First-principles data

PBEsol with its own U and V run on xenotime yttrium orthophosphate (space group I4_1/amd), with r2SCAN cell and atomic positions finished: computed band-gap energy = 6.09 eV; vs lab value: optical gap 8.55 eV (powder, 7 K, exciton peak in VUV luminescence excitation spectrum)
GGA-PBEsol run on zinc tungstate (space group P2/c) finished: computed band-gap energy = 2.83 eV
r²SCAN0 run on pyrite-type ruthenium disulphide (space group Pa-3), with r2SCAN cell and atomic positions finished: computed band-gap energy = 2.60 eV; vs lab value: band gap 1.3 eV (pyrite, indirect, approximate, optical absorption)
optB88-vdW run on IrAs3 (space group Im-3) finished: computed band-gap energy = 0.00 eV
B3LYP run on Th2Se5 (space group Pbcn) finished: computed band-gap energy = 1.96 eV
G0W0 from HSE06 run on wurtzite-stannite Li2CdGeS4, with r2SCAN cell and atomic positions finished: computed band-gap energy = 4.30 eV; vs lab value: band gap 3.05 eV (powder, diffuse reflectance)
HSE06+D3 run on orthorhombic heptachromium tricarbide finished: computed band-gap energy = 0.00 eV; vs lab value: Cr7C3 (hexagonal, P63mc): band gap 0 eV (metallic, no gap)
LC-ωPBE run on rock-salt MnO (space group Fm-3m), on the r2SCAN+U structure finished: computed band-gap energy = 8.23 eV; vs lab value: band gap 3.6 eV (298 K)
revPBE run on lawsonite (CaAl2Si2O7(OH)2·H2O) (space group Cmcm) finished: computed band-gap energy = 5.11 eV
HSE run on brucite Mg(OH)2 (space group P-3m1) finished: computed band-gap energy = 6.15 eV
LDA run on defect chalcopyrite zinc gallium selenide (space group I-4) finished: computed band-gap energy = 1.44 eV; vs lab value: band gap 2.2 eV (defect chalcopyrite, 298 K, approximate)
PBE0 run on lithium zinc phosphate (space group Cc) finished: computed band-gap energy = 7.02 eV
HSE06 with spin-orbit coupling run on monoclinic lanthanum orthophosphate, with r2SCAN cell and atomic positions finished: computed band-gap energy = 7.49 eV; vs lab value: optical gap 8.0 eV (host exciton creation energy near 10 K)
HSE run on Tl2TeBr6 (space group P4/mnc) finished: computed band-gap energy = 2.85 eV; vs lab value: optical gap 2.06 eV (optical)
PBE+D3 run on defect chalcopyrite mercury thiogallate (space group I-4) finished: computed band-gap energy = 1.66 eV; vs lab value: band gap 2.84 eV
mBJ run on La2ZrS5 (space group Pnma), with r2SCAN cell and atomic positions finished: computed band-gap energy = 1.66 eV
r²SCANh run on zincochromite (zinc chromite), r2SCAN+U relaxed structure finished: computed band-gap energy = 4.02 eV
B3LYP run on orthorhombic iodine (remark: it relaxed far from the starting structure) finished: computed band-gap energy = 2.50 eV; vs lab value: band gap 1.25 eV
B3LYP run on eitelite Na2Mg(CO3)2 finished: computed band-gap energy = 6.82 eV
HSE run on m-lithium metazirconate finished: computed band-gap energy = 5.60 eV; vs lab value: smallest direct gap 5.5 eV (powder, UV-vis diffuse reflectance)
DD-r²SCANH with spin-orbit coupling run on CdSc2S4 thiospinel, with r2SCAN cell and atomic positions finished: computed band-gap energy = 2.29 eV; vs lab value: band gap 2.3 eV (spinel)
PBE0 run on tetraindium triselenide (space group Pnnm) finished: computed band-gap energy = 1.42 eV; vs lab value: band gap 0.65 eV
HSE run on Ag7AsS6 (space group P2_13), with r2SCAN cell and atomic positions finished: computed band-gap energy = 1.50 eV
HSE06 with spin-orbit coupling run on Cs4Ge(P2Se6)2 (space group Pca2_1), lattice parameters and atomic positions from r2SCAN+rVV10 finished: computed band-gap energy = 2.09 eV; vs lab value: Cs4Ge(P2Se6)2 (orthorhombic): band gap 2.0 eV
PBE0 run on spinel-type mercuric potassium cyanide finished: computed band-gap energy = 8.24 eV
G0W0 from r²SCAN run on triclinic copper(II) tungstate, with r2SCAN cell and atomic positions finished: computed band-gap energy = 2.57 eV; vs lab value: band gap 2.3 eV (triclinic, wolframite-related, 300 K, optical absorption)
HSE run on griceite (lithium fluoride) finished: computed band-gap energy = 11.49 eV; vs lab value: band gap 13.6 eV (NaCl structure)
HLE17 run on scheelite-type PbWO4 (space group I41/a), on the r2SCAN structure finished: computed band-gap energy = 3.59 eV; vs lab value: band gap 3.9 eV (scheelite)
HSE run on magnesium plumbide (space group Fm-3m) finished: computed band-gap energy = 0.22 eV
HSEsol run on cotunnite-type lead(II) bromide (space group Pnma) finished: computed band-gap energy = 3.94 eV; vs lab value: band gap 4.1 eV (8 K, two-photon excitation spectroscopy)
B3LYP run on YMnO3 (space group P63cm) finished: computed band-gap energy = 2.88 eV; vs lab value: optical gap 1.35 eV (powder, absorption edge)
B3LYP run on YCd4O(BO3)3 (space group Cm), with r2SCAN cell and atomic positions finished: computed band-gap energy = 4.09 eV